When C21H16FN (space group P-1) is calculated with r²SCAN+rVV10, the ΔEf is -0.05 eV atom⁻¹.

When monoclinic BaCaCoO4 (space group No. 11) is calculated with r²SCAN+U, the ΔEf is -2.24 eV atom⁻¹.

We ran r²SCAN on Ta6W3Ru (space group P21/m) and found that its ΔEf is -0.18 eV atom⁻¹.

We ran r²SCAN on orthorhombic cadmium titanium oxide (space group No. 33) and found that its ΔEf is -2.52 eV atom⁻¹. When CdTiO3 (R-3) is measured, the formation enthalpy is -1231 kJ/mol (298 K, Barin's thermochemical tables).

When triclinic NaV3O6 (space group No. 2) is calculated with r²SCAN+U, the ΔEf is -2.43 eV atom⁻¹.

We ran r²SCAN on orthorhombic LaAm3N4 (space group No. 65) and found that its ΔEf is -1.33 eV atom⁻¹.

When tetragonal Sr2Ca (space group No. 139) is calculated with r²SCAN, the ΔEf is 0.01 eV atom⁻¹.

We ran r²SCAN on hexagonal Sc3Mg2Pd3 (space group No. 193) and found that its ΔEf is -0.69 eV atom⁻¹.

When C20H18N2O8 (space group P-1) is calculated with r²SCAN+rVV10, the ΔEf is -0.35 eV atom⁻¹.

When tetragonal TiTa2Rh (space group No. 99) is calculated with r²SCAN, the ΔEf is -0.38 eV atom⁻¹.

When SrCa3Pd (space group Pmn21) is calculated with r²SCAN+rVV10, the ΔEf is -0.28 eV atom⁻¹.

We ran r²SCAN on orthorhombic BaMg10Ag2 (space group No. 69) and found that its ΔEf is -0.09 eV atom⁻¹.

We ran r²SCAN on tetragonal U2Ir2Sn (space group No. 127) and found that its ΔEf is -0.65 eV atom⁻¹.

We ran r²SCAN+rVV10 on tetragonal Y4Ni3Bi8 (space group No. 115) and found that its ΔEf is -0.57 eV atom⁻¹.

When tetragonal MoPd12Ga3 (space group No. 123) is calculated with r²SCAN, the ΔEf is -0.37 eV atom⁻¹.

We ran r²SCAN on orthorhombic ordered Ti3In0.25Ga0.75 (space group No. 47) and found that its ΔEf is -0.29 eV atom⁻¹.